Computed values

Pd (space group Fm-3m), +1.5% biaxial strain in the (111) plane
functional: DFT (r2SCAN)
DOS near E_F (about ±0.2 eV): 2.121 states/eV per atom
average electron speed at the Fermi level: 2.951 10⁵ m/s
direction-averaged Drude plasma frequency: 7.319 eV
intraband plasma energy for polarisation parallel to the basal plane: 7.123 eV
c-axis Drude plasma frequency: 7.697 eV
ρ_0λ averaged over transport directions: 4.390 10⁻¹⁶ Ω m²
expt.: unstrained Pd (Fm-3m): plasma energy = 5.46 eV (Drude fit by eye to infrared optical constants), plasma energy = 6.5 eV (crystalline, Drude fit)